{"formula": "AgZr2", "sg": "I4/mmm, no. 139", "xc": "DFT (LDA)", "remark": "without LO-TO splitting", "highest phonon wavenumber at q = 0 (without LO–TO splitting) [cm⁻¹]": 204}
{"formula": "wurtzite SZn", "case": "-2% uniaxial strain along [11-20]", "xc": "DFT-PBEsol", "remark": "without LO-TO splitting", "highest phonon wavenumber at q = 0 (without LO–TO splitting) [cm⁻¹]": 339, "measured": "unstrained SZn (F-43m): highest zone-centre phonon 276.9 cm⁻¹ (inelastic neutron scattering at room temperature)"}
{"formula": "CaSi", "sg": "Cmcm", "case": "on the lattice of SrSi", "xc": "DFT-PBE", "remark": "without LO-TO splitting", "highest phonon wavenumber at q = 0 (without LO–TO splitting) [cm⁻¹]": 309, "measured": "CaSi (Cmcm): highest zone-centre phonon 355.9 cm⁻¹ (film, micro-Raman at room temperature)"}
{"formula": "Hf2KLaO6", "sg": "Amm2, no. 38", "xc": "MACE-MPA-0 (machine-learned potential)", "remark": "without LO-TO splitting", "highest phonon wavenumber at q = 0 (without LO–TO splitting) [cm⁻¹]": 763}
{"formula": "K2S3", "sg": "Cmc2_1, no. 36", "case": "+3% biaxial strain in the (001) plane", "xc": "DFT-PBEsol", "remark": "without LO-TO splitting", "highest phonon wavenumber at q = 0 (without LO–TO splitting) [cm⁻¹]": 448}
{"formula": "TaNb3P4", "sg": "Pmm2", "xc": "PET-OMAD-S (machine-learned potential)", "remark": "without LO-TO splitting", "highest phonon wavenumber at q = 0 (without LO–TO splitting) [cm⁻¹]": 382}
{"formula": "BiS3Sb", "case": "2D form, +1.6% biaxial strain in its plane", "xc": "DFT (LDA)", "remark": "without LO-TO splitting", "highest phonon wavenumber at q = 0 (without LO–TO splitting) [cm⁻¹]": 271}
{"formula": "TiSi2O6", "sg": "C2", "case": "+1.5% biaxial strain in the (001) plane, other dimensions held", "xc": "DFT-PBE", "remark": "without LO-TO splitting", "highest phonon wavenumber at q = 0 (without LO–TO splitting) [cm⁻¹]": 1095}
{"formula": "hexagonal close-packed Ir", "case": "+2% biaxial strain in the (0001) plane", "xc": "DFT-PBEsol", "remark": "without LO-TO splitting", "highest phonon wavenumber at q = 0 (without LO–TO splitting) [cm⁻¹]": 205}
{"formula": "GeSi2", "sg": "Imma", "xc": "DFT-PBEsol", "remark": "without LO-TO splitting", "highest phonon wavenumber at q = 0 (without LO–TO splitting) [cm⁻¹]": 495}
{"formula": "CuAu-ordered CuInS2", "sg": "P-4m2", "case": "-1% uniaxial strain along [100]", "xc": "PET-OMAD-S (machine-learned potential)", "remark": "without LO-TO splitting", "highest phonon wavenumber at q = 0 (without LO–TO splitting) [cm⁻¹]": 300, "measured": "unstrained CuInS2 (I-42d): highest zone-centre phonon 328 cm⁻¹ (infrared spectroscopy)"}
{"formula": "alpha-Ti", "sg": "P63/mmc", "case": "-1% biaxial strain in the (0001) plane", "xc": "DFT-PBE", "remark": "without LO-TO splitting", "highest phonon wavenumber at q = 0 (without LO–TO splitting) [cm⁻¹]": 182}
{"formula": "Ni3Sb2Sn2", "sg": "C2/m, no. 12", "xc": "DFT-PBE", "remark": "without LO-TO splitting", "highest phonon wavenumber at q = 0 (without LO–TO splitting) [cm⁻¹]": 222}
{"formula": "ordered Hf0.5Zr0.5SiO4", "sg": "Pmmm, no. 47", "xc": "DFT-PBE", "remark": "without LO-TO splitting", "highest phonon wavenumber at q = 0 (without LO–TO splitting) [cm⁻¹]": 904, "measured": "Hf0.5Zr0.5SiO4 (alloy, I41/amd): highest zone-centre phonon 1014 cm⁻¹ (Raman spectroscopy)"}
{"formula": "CuO3Sn", "sg": "R-3, no. 148", "xc": "MACE-MPA-0 (machine-learned potential)", "remark": "without LO-TO splitting", "highest phonon wavenumber at q = 0 (without LO–TO splitting) [cm⁻¹]": 523}
{"formula": "In2AlSb3", "sg": "I-4m2", "xc": "DFT-r2SCAN", "remark": "without LO-TO splitting", "highest phonon wavenumber at q = 0 (without LO–TO splitting) [cm⁻¹]": 310}
{"formula": "B2 YZn", "sg": "Pm-3m", "case": "+2% biaxial strain in the (111) plane, other dimensions held", "xc": "DFT-r2SCAN", "remark": "without LO-TO splitting", "highest phonon wavenumber at q = 0 (without LO–TO splitting) [cm⁻¹]": 145}
{"formula": "CO6SiSr2", "sg": "R32, no. 155", "case": "+3% biaxial strain in the (0001) plane", "xc": "DFT-PBE", "remark": "without LO-TO splitting", "highest phonon wavenumber at q = 0 (without LO–TO splitting) [cm⁻¹]": 1329}
{"formula": "ordered Sn0.5Ge0.5O2", "sg": "I-4m2, no. 119", "case": "+2.4% uniaxial strain along [001]", "xc": "PET-OMAD-S (machine-learned potential)", "remark": "without LO-TO splitting", "highest phonon wavenumber at q = 0 (without LO–TO splitting) [cm⁻¹]": 791}
{"formula": "Co3Fe", "sg": "Pm-3m, no. 221", "case": "on the lattice of Pt3Fe", "xc": "PET-OMat-S (machine-learned potential)", "remark": "without LO-TO splitting", "highest phonon wavenumber at q = 0 (without LO–TO splitting) [cm⁻¹]": 101}
{"formula": "MgCdH3F", "sg": "Amm2", "xc": "DFT-PBEsol", "remark": "without LO-TO splitting", "highest phonon wavenumber at q = 0 (without LO–TO splitting) [cm⁻¹]": 1420}
{"formula": "CsCl-type RuZr", "xc": "DFT (LDA)", "remark": "without LO-TO splitting", "highest phonon wavenumber at q = 0 (without LO–TO splitting) [cm⁻¹]": 193}
{"formula": "ordered CdSe0.5Te0.5", "sg": "P-4m2, no. 115", "xc": "DFT-PBE", "remark": "without LO-TO splitting", "highest phonon wavenumber at q = 0 (without LO–TO splitting) [cm⁻¹]": 154}
{"formula": "S3W", "sg": "Pm-3m, no. 221", "case": "+4.5% biaxial strain in the (001) plane", "xc": "DFT-r2SCAN", "remark": "without LO-TO splitting", "highest phonon wavenumber at q = 0 (without LO–TO splitting) [cm⁻¹]": 361}